r²SCAN run on cubic Cu₂O (Fm-3m) finished: V/N = 11.0 Å³ per atom; vs measured: Cu2O (Pn-3m): volume 12.96 Å³/atom (diffraction)
BEEF-vdW run on tetragonal Ag₂ZnGeTe₄ (I-42m) finished: V/N = 32.5 Å³ per atom
PBEsol run on tetragonal BaCuO₂ (P4/nmm) (remark: doubtful) finished: V/N = 14.4 Å³ per atom
r²SCAN run on cubic CdSnBi₂ (Fm-3m), P = 6 GPa finished: V/N = 26.1 Å³ per atom
r²SCAN run on orthorhombic Mn₅PdCo₆ (Cmmm) finished: V/N = 12.2 Å³ per atom
r²SCAN run on tetragonal CaFeIrGe₂ (I-4m2), under biaxial strain of -0.75% in the (100) plane finished: V/N = 17.4 Å³ per atom
PBEsol run on orthorhombic FeCo₄Cu₃ (Pmmm), under biaxial strain of +3% in the (100) plane finished: V/N = 11.0 Å³ per atom
PET-OMAD-S (machine-learned potential) run on tetragonal BaCuPS₄ (I-4), under biaxial strain of +1.5% in the (001) plane finished: V/N = 25.3 Å³ per atom